DFT results

Compound  Symmetry  Case  experimental value  Functional  Remark  Result
intermetallic PdSn₄  #68  (110) surface plane, thickness t = 8.6 Å  -  PBE  -  γ_surf 0.50 J/m2
hexagonal PtSn  -  Ni at the Pt position (Ni_Pt), 1/16 substitution  -  PBE  -  density of electronic states g(E) within roughly 0.4 eV on either side of the Fermi level 0.387 states/eV per atom
Ag4Mg2Ge2Te5S3  P1  -  -  PBEsol  -  atomic volume 27.2 Å3/atom
Al₄AsP₃  #215  -  -  PBE  -  mean electronic dielectric constant ε_∞ 8.456; long-wavelength index of refraction (isotropic average) 2.908; signed birefringence (n_ε − n_ω) 0.000
intermetallic Au₂CuSn₃  #194  -  -  PBEsol  -  lattice parameter a 4.260 angstrom; c 16.09 angstrom
L12 FeCu3  Pm-3m  -  -  EAM (force field)  not the ground state  G_H 40.47 GPa; E_Hill 110.0 GPa; largest normal-mode wavenumber at the simulation cell's Brillouin-zone center 273.2 cm-1; alloy formation energy referenced to the Fm-3m phases of copper and iron 7.073 meV atom⁻¹; Poisson's ratio (Voigt–Reuss–Hill average) 0.359
calcium fluoride  #225  -  band gap 12.1 eV (bulk)  HSE06@PBE  -  calculated band gap 9.40 eV
niobium tungsten molybdenum sulfide (NbW₂MoS₈)  #25  neutral S-on-W antisite defect (S_W) (site 1 of 2), calculated in a cell of 24 atoms  -  PBE+D3(BJ)  -  density of electronic states g(E) within roughly 0.4 eV on either side of the Fermi level 0.189 states/eV per atom
β-TaNO  P21/c  Nb substituting for Ta, 1 in 8  undoped TaNO (P21/c): band gap 2.5 eV (approximate value)  HSE06@PBE  -  calculated largest energy gap near the Fermi level 3.212 eV; calculated occupied-unoccupied gap 3.212 eV
Cd2SeS  P-4m2  -  -  PET-OMat-S+D3(BJ) (machine-learned potential)  -  atomic volume 26.9 Å3/atom
1T-TiSe2  P-3m1  sheet, 3 layers  -  r²SCAN  -  electron work function 5.49 eV
gallium aluminum arsenide (Ga₂Al₃As₅)  #160  -  -  PBE  -  calculated band gap 0.86 eV
Al₃P₂As  #156  Te at the As position (Te_As), 1/4 substitution  -  PBE+D3(BJ)  doubtful  net spin magnetisation per cell 0.103 μB; largest atomic spin magnetic moment 0.018 μB
BiSbSeTe2  -  sheet  -  HSE06  doubtful  E_vac − E_VBM 5.73 eV
CoNiGeSi  Pmm2  -  -  PBEsol  -  density of electronic states g(E) within roughly 0.2 eV on either side of the Fermi level 0.536 states/eV per atom; average Fermi velocity 3.083 10⁵ m/s
ScGe2SbSe5  P3m1  -  -  rev-vdW-DF2  -  lattice parameter a 3.961 angstrom; c 15.98 angstrom; mass density 5.405 g/cm^3; mean nearest-neighbor separation 2.744 angstrom; avg. interlayer spacing 15.98 angstrom
beta-diantimony tetroxide  -  (001) surface plane, thickness t = 9.1 Å  -  r²SCAN  -  electron work function 5.43 eV
tin hafnium germanide (SnHfGe₂)  #160  (11-20) surface plane, thickness t = 17.4 Å  -  PBEsol  doubtful: the cells may differ in a second way, such as a distortion that only some of them made, so their differences needn't come from the stated change  electron work function 4.38 eV
Mo₄S₄Se₃Te  #6  -  -  r²SCAN+D3(BJ)  -  lattice parameter a 5.635 angstrom; lattice parameter b 3.261 angstrom; c 12.88 angstrom; lattice parameter β (conventional cell) 90.40 °
WMoSSe₃  #8  two-dimensional (2D) nanosheet, layer count 2  -  LDA  doubtful  electron effective mass m* 0.59 m0
InGaN2  P-4m2  -  -  PET-OMat-S (machine-learned potential)  -  largest normal-mode wavenumber at the simulation cell's Brillouin-zone center 588.5 cm-1; energy of mixing ΔE_mix (reference states: InN and GaN, both in space group F-43m) 46.76 meV atom⁻¹
spinel LiTi₂O₄  -  -  volume 10.55 Å³/atom (diffraction)  PBE  -  atomic volume 10.8 Å3/atom
tetragonal CsO2  I4/mmm  (001) surface, 17.9 Å film  -  PBE  -  electron work function 3.79 eV
Ti2SiGe  P-6m2  neutral Ti vacancy, 36-atom cell  -  r²SCAN  -  density of electronic states g(E) within roughly 0.4 eV on either side of the Fermi level 0.481 states/eV per atom
gallium aluminum telluride (GaAlTe₂)  -  Si at the Ga position (Si_Ga) in a sheet, biaxially strained in plane by -0.8%, doped at 1 in 9  -  PBEsol  -  largest atomic spin magnetic moment 0.065 μB
gallium aluminum phosphide (GaAl₂P₃)  #44  -  -  PBEsol  -  atomic volume 20.3 Å3/atom
hafnium tin oxide (HfSn₃O₈)  #12  neutral Sn vacancy (V_Sn) (site 1 of 2), calculated in a cell of 36 atoms  -  PBEsol  -  net spin magnetisation per cell 3.925 μB; largest atomic spin magnetic moment 0.417 μB
SnHgSeTe  #160  two-dimensional (2D) nanosheet, layer count 4  -  PBE+D3(BJ)  -  cleavage energy 0.37 J/m2
Mg2Si  Fm-3m  neutral Mg vacancy, 24-atom cell  -  SCAN  -  net spin magnetisation per cell 0.000 μB; largest atomic spin magnetic moment 0.000 μB
GaAl5Sb2As4  Pmm2  -  -  PET-MAD-S 1.6 (machine-learned potential)  -  atomic volume 24.9 Å3/atom
antifluorite lithium selenide  -  (111) surface plane, thickness t = 17.4 Å  -  PBE  -  E_vac − E_VBM 4.59 eV
titanium aluminum oxide (TiAl₃O₆)  #146  -  -  PBEsol  -  largest atomic spin magnetic moment 0.860 μB